Calculations on substitutional Pt on the Pd site (site 3 of 7) in Cu₃Pd₁₃ [Amm2] (1 in 26) with r2SCAN yield a mean density of states in a window of roughly ±0.4 eV centred on EF of 1.364 states/eV per atom.

With r2SCAN, we obtain for substitutional Al on the Ga site (12-fold site) in Ga₅IrZr₃ [P31m] (1 in 15) an a-axis length of 6.671 angstrom, a c-axis lattice parameter of 4.047 angstrom, a ⟨dNN⟩ (dopant site, 12-fold coordination) of 2.883 angstrom and a per-atom volume change ΔV/V0 of 0.087 %.

With PBEsol+DMFT, we obtain for O substituting for N in Co3CdN [Pm-3m] (12.5% O) a largest local d moment surviving at long times in the paramagnet of 0.832 Bohr magnetons and a max. instantaneous d moment of 1.545 Bohr magnetons.

With PET-OMat-S (machine-learned potential), we obtain for the (010) Bi₂AsS₂ surface [C2/m] (8.1 Å film) an E_surf of 0.43 J/m^2.

Calculations on orthorhombic MgSiN2 [Pna21] with RS-DDH yield a calculated largest eigenvalue gap in the neighborhood of the Fermi level of 6.265 eV and a calculated energy gap between occupied and unoccupied states of 6.265 eV. Experimentally, it has a band gap of 5.6 eV (wurtzite-type superstructure, orthorhombic, powder, X-ray absorption and emission spectroscopy).

With PET-OMat-S (machine-learned potential), we obtain for the (11-20) surface of ZrNbCGe [P-3m1] (4.9 Å film) an E_surf of 2.04 J/m^2.

Calculations on the (110) surface of RhInBi [F-43m] (16.0 Å film) with PBEsol yield an E_surf of 0.83 J/m^2.

With r²SCAN+SOC, we obtain for substitutional Ba on the Sr site in CoRuSrAs₂ [I4̄m2] (1 in 5) a mean density of states in a window of roughly ±0.4 eV centred on EF of 0.423 states/eV per atom.

Calculations on the (110) surface of La2NiGa6 [Fm-3m] (9.4 Å film) with r2SCAN yield a mean density of states in a window of roughly ±0.2 eV centred on EF of 0.409 states/eV per atom.

Calculations on the (100) RaLi₂SiS₄ surface [I4̄2m] (9.9 Å film) with HSE06 yield a conduction band minimum below the vacuum level of 2.91 eV.

With WC, we obtain for AgBa₂B₂S₆ [C2/m] a mean density of states in a window of roughly ±0.4 eV centred on EF of 0.149 states/eV per atom.

With PBEsol+DMFT, we obtain for VHf₂Te₆ [C2/m] a largest local d moment surviving at long times in the paramagnet of 1.851 Bohr magnetons, a max. instantaneous d moment of 2.434 Bohr magnetons and a mass enhancement m*/m of 2.637.